We ran r2SCAN+D3(BJ)+SOC on Ga6N3PAs2 (P31m) and found that its mean atomic volume is 16 Å³/atom.
We ran r2SCAN+SOC on triclinic Ba₂Y₂Zn₃Ag₅ (P1) (remark: doubtful: it includes the strain energy of another functional's geometry) and found that its E_form is -0.2 eV per atom.
We ran r²SCAN on TaAlCo4 (F-43m) and found that its mean atomic volume is 12 Å³/atom.
When rhombohedral Cd₃MgS₃Se (R3m) is calculated with GGA-PBEsol, the directional harmonic mean hole mass ⟨1/mh*⟩⁻¹ is 0.368 mₑ, the polycrystalline shear modulus in the Voigt-Reuss-Hill approximation is 16.89 GPa, the E_VRH is 46.16 GPa, the C11 is 85.49 GPa and the C12 is 46.12 GPa.
We ran GGA-PBEsol on W3VCN (Imm2) (-1.5% biaxial strain in the (010) plane) and found that its electronic DOS in a window of about ±0.2 eV centered on the Fermi energy is 0.396 states/eV per atom, its total energy per atom referenced to zero strain is 13.24 meV atom⁻¹ and its mean in-plane stress σ∥ (positive = tensile) is -12.62 GPa.
We ran r2SCAN+rVV10+SOC on trigonal ScGa₄AlAs₆ (P3m1) and found that its E_form is -0.5 eV per atom.
We ran MACE-MPA-0 (machine-learned potential) on cubic Y₃AlO (Pm3̄m) and found that its polycrystalline shear modulus in the Voigt-Reuss-Hill approximation is 53.30 GPa, its E_VRH is 128.8 GPa, its C11 is 140.6 GPa, its C12 is 40.20 GPa, its C44 is 55.46 GPa and its ν (Hill average) is 0.208.
We ran BLYP on orthorhombic Ba₄SeTe₃ (Pmmm) (remark: doubtful: it includes the strain energy of another functional's geometry) and found that its E_form is -2.0 eV per atom.
We ran DFT-LDA on trigonal TiV₃C₂ (P3m1) and found that its E_form is -0.5 eV per atom.
When CdZn3Se3Te (Cm) (+3% uniaxial strain along [001], other dimensions held) is calculated with r²SCAN (remark: without LO-TO splitting), the highest optical phonon frequency at Γ is 193 cm^-1.
We ran r2SCAN+SOC on tetragonal LaYV₂O₈ (I4̄m2) and found that its computed min. direct gap is 3.396 eV.
When tetragonal In₂AlP₂As (I4̄m2) (P = 3 GPa) is calculated with GGA-PBEsol, the computed min. direct gap is 1.081 eV.
When tetragonal Ti₂WIn (P4/mmm) is calculated with optB88-vdW, the electronic DOS in a window of about ±0.2 eV centered on the Fermi energy is 0.696 states/eV per atom and the average Fermi velocity is 3.197 10⁵ m/s.
We ran GGA-PBEsol on cubic ScTiMo₄ (F4̄3m) (in the ScHfMo₄ lattice) and found that its resistivity ρ at 300 K is 19 μΩ-cm.
We ran HSE on cubic K₃LiO₂ (Pn3̄m) and found that its E_form is -1.0 eV per atom.
When monoclinic LuTaO₄ (P2/c) is calculated with MACE-MPA-0 (machine-learned potential), the E_form is -3.5 eV per atom.
When orthorhombic FePd₄Au (Pmmm) is calculated with PBEsol+DMFT, the highest long-lived on-site d-electron moment in the paramagnetic (PM) phase is 2.999 μ_B and the highest instantaneous on-site magnetic moment of the d electrons is 3.102 μ_B.
When tetragonal ZnBiO₂I (I4mm) is calculated with MACE-MPA-0 (machine-learned potential), the mean atomic volume is 22 Å³/atom.
When rhombohedral Ti₂InN (R3m) (in the Hf₂InN lattice) is calculated with GGA-PBEsol, the min. optical phonon freq. at Γ (imag. as negative) is 62.48 cm^-1.
When rhombohedral In₃Ga₄Sb₇ (R3m) is calculated with HSE, the computed min. direct gap is 0.178 eV.
We ran DFT-LDA on trigonal RbCaSbCl₆ (P312) (remark: doubtful: it relaxed to a cell whose proportions differ from the given one's by over 8%) and found that its directional harmonic mean hole mass ⟨1/mh*⟩⁻¹ is 2.268 mₑ.
We ran r²SCAN on orthorhombic Sr₂Cd₂In₆O₁₂Te (Fmm2) (remark: doubtful) and found that its static dielectric constant is 9.
We ran r2SCAN+D3(BJ)-ATM on Hg2SiGePAs3 (P1) and found that its E_form is 0.0 eV per atom.
We ran TM on fct CoPt and found that its mean atomic volume is 13 Å³/atom. When it is measured, the volume is 13.34 Å³/atom (diffraction).